MACE-MPA-0 (machine-learned potential) predicts that Mg2PN3 (Cmc21) (biaxial ε_∥ = -2.4%, (100) plane) has a strain-induced change in total energy of 10.60 meV per atom and a ⟨σ_∥⟩ (tension positive) of -6.424 GPa.
r2SCAN meta-GGA gives ordered Mg0.5Zn0.5S0.25Se0.75 (P-421m) an E_f of -1.18 eV/atom.
HSE06 hybrid DFT predicts that Ni3GeTe4 (I-42m) has a cell volume per atom of 23.9 Å^3/atom.
r²SCAN+D3(BJ) predicts that HfTe5 (Cmcm) ([001] axis strained uniaxially by -1.5%) has a unit-cell edge length a of 4.011 Å, a unit-cell edge length c of 13.46 Å, a crystal density of 6.821 g/cm³, an average nearest-neighbor distance of 2.881 Å, a shortest Te–X distance (X in the first shell) of 2.764 Å and a distance from tellurium to the furthest atom in its first coordination sphere of 3.564 Å. As measured, HfTe5 (Cmcm) has a = 3.964, b = 14.443, c = 13.684 Å (10 K, powder diffraction, on the paper's own axes). As measured, unstrained HfTe5 (Cmcm) has a density of 6.858 g/cm³ (X-ray lattice constants).
DFT-LDA gives AlNi2Mg2 (Immm) an electronic density of states near the Fermi level (within about 0.2 eV) of 0.437 states/eV per atom.
r2SCAN meta-GGA predicts that ordered Ga0.375Al0.625Sb0.875As0.125 (R3m) has a unit-cell edge length a of 4.318 Å, a unit-cell edge length c of 84.58 Å, a crystal density of 4.638 g/cm³ and an average nearest-neighbor distance of 2.626 Å.
v2-sregTM predicts that Ti2MgC (R-3m) (+3.6% [11-20]/[0001] shear strain) has an electronic density of states near the Fermi level (within about 0.2 eV) of 0.492 states/eV per atom and an average v_F of 2.912 10⁵ m/s.
MGGAC gives IrW (Cmmm) (+1.5% [001]/[100] shear strain) a calculated E_g of 0.00 eV.
DFT (PBEsol) predicts that La2AlSi2 (Immm) has an E_f of -0.68 eV/atom.
r2SCAN meta-GGA predicts that CsCl-type CsBr (Pm-3m) (-1.6% biaxial strain in the (110) plane) has a calculated lowest direct band-gap energy E_dir of 5.220 eV. Experiment gives unstrained CsBr (Pm-3m) a band gap of 7.3 eV.
r2SCAN meta-GGA predicts that Ru3Mn (Pmmn) (biaxial ε_∥ = +1.2%, (001) plane) has a unit-cell edge length a of 4.233 Å, a unit cell dimension b of 5.383 Å, a unit-cell edge length c of 4.578 Å, a crystal density of 11.40 g/cm³, an average nearest-neighbor distance of 2.589 Å and a shortest Mn–X distance (X in the first shell) of 2.581 Å.
HSE06 hybrid DFT predicts that LuAsO3 (R3m) (remark: doubtful: two programs disagree under PBEsol) has an electron band mass of 0.83 m_e.